We ran rigid-ion Morse (force field) on BST50 (space group R3m, No. 160) ((0001) biaxial strain, ε = +2%) (remark: doubtful) and found that its volume is 12.8 Å³ per atom.

We ran rigid-ion Morse (force field) on polar orthorhombic zirconium dioxide and found that its volume is 11.4 Å³ per atom. Experiment gives it a volume of 11.28 Å³/atom (diffraction).

We ran HSE06@PBE on matlockite-type SrFCl and found that its calculated smallest direct gap is 7.389 eV.

When AuSbV2O7 (space group C2, No. 5) ((001) biaxial strain, ε = +3%) is calculated with GGA-PBEsol, the lattice constant a is 7.571 Å, the lattice constant b is 8.985 Å, the lattice constant c is 5.142 Å, the density is 5.205 g/cm³, the mean distance to the nearest neighbour is 1.767 Å and the shortest distance from Au to its first shell of neighbours is 2.014 Å.

We ran MACE-MPA-0 (machine-learned potential) on half-Heusler lithium zinc nitride and found that its shear modulus (Hill average) is 80.70 GPa, its Young's modulus (Hill average) is 198.0 GPa, its elastic constant C11 is 256.6 GPa, its elastic constant C12 is 52.85 GPa, its elastic constant C44 is 69.02 GPa and its Poisson's ratio (Hill average) is 0.227.

We ran LDA (VWN) on a two-dimensional (2D) nanosheet of LaYGeI2 (+1.5% in-plane biaxial strain) and found that its mean electron effective mass is 0.27 electron masses.

When Hf3ZrS8 (space group P2/m, No. 10) (at the lattice parameters of Hf3TiS8) is calculated with PBE+D3(BJ) (remark: doubtful), the mean electron effective mass is 0.48 electron masses.

We ran PET-MAD-S 1.6+D3(BJ) (machine-learned potential) on YScAlN3 (space group P3m1, No. 156) (remark: without LO-TO splitting) and found that its highest zone-center phonon frequency is 714 cm⁻¹.

When ScTaC2 (space group R-3m, No. 166) ((0001) biaxial strain, ε = +0.8%) is calculated with r²SCAN, the volume is 11.8 Å³ per atom.

When TaNbC2 (space group Pmm2, No. 25) is calculated with PET-OMat-S (machine-learned potential), the formation energy is -0.19 eV per atom.

We ran MACE-MPA-0+D3(BJ) (machine-learned potential) on Ga2TeSe (space group P3m1) (+1.6% biaxial strain in the (0001) plane, other dimensions held) (remark: without LO-TO splitting) and found that its highest zone-center phonon frequency is 262 cm⁻¹.

We ran TPSS on In3TeSeS (space group Cm, No. 8) and found that its mean electron effective mass is 0.14 electron masses.

When a sheet of Ti2Se3S is calculated with GGA-PBE (remark: doubtful: it includes the strain energy of another functional's geometry), the formation energy is -1.16 eV per atom.

We ran rev-vdW-DF2 on PbGe (space group F-43m, No. 216) and found that its density of states within about 0.2 eV of the Fermi level is 0.182 states/eV per atom and its mean Fermi velocity is 8.071 10⁵ m/s.

We ran GGA-PBE on CsCl-type NiMn (at the lattice parameters of NiGa) and found that its bulk modulus is 147 GPa.

When AlGa (space group P4/mmm, No. 123) (at p = 2 GPa) is calculated with GGA-PBE, the density of states within about 0.2 eV of the Fermi level is 0.379 states/eV per atom and the mean Fermi velocity is 14.81 10⁵ m/s.

When Ge7Sn (space group P3m1, No. 156) is calculated with GGA-PBE, the density is 5.125 g/cm³, the mean distance to the nearest neighbour is 2.522 Å, the lattice constant a is 4.147 Å, the lattice constant c is 13.65 Å and the mean distance from the Sn site to its 4 nearest neighbours is 2.620 Å.

We ran LDA on B3Ta3N8 (space group Pm, No. 6) (remark: doubtful: it includes the strain energy of another functional's geometry) and found that its formation energy is -1.04 eV per atom.

When MoNi2 (space group I4/mmm, No. 139) is calculated with GGA-PBE, the formation energy is -0.01 eV per atom.

When TiV2MoN4 (space group P-3m1, No. 164) (ordering with P-3m1 symmetry, 9% of pairs unlike) is calculated with GGA-PBEsol, the calculated band gap is 0.00 eV.

We ran PBE+D3(BJ) on zirconium diselenide (space group P-3m1, No. 164) (uniaxial ε_[1-100] = +2%, ε⊥ = 0) and found that its mean distance to the nearest neighbour is 2.685 Å, its shortest distance from Se to its first shell of neighbours is 2.685 Å and its longest distance from Se to its first shell of neighbours is 2.699 Å.

When silica (space group Ima2, No. 46) (+2% biaxial strain in (001), no Poisson relaxation) is calculated with HSEsol, the calculated smallest direct gap is 7.403 eV. Experimentally, unstrained SiO2 (P42/mnm) has an optical gap of 8.75 eV (single crystal, 290 K, optical absorption threshold).

When TiZrO4 (space group R-3m, No. 166) (at p = 6 GPa) is calculated with rigid-ion Morse (force field), the volume is 10.3 Å³ per atom.

We ran GGA-PBE on Ca3SiO (space group Imma) (-1% biaxial strain in the (001) plane) and found that its volume is 20.8 Å³ per atom. Experimentally, unstrained Ca3SiO (Pnma) has a volume of 20.98 Å³/atom (diffraction).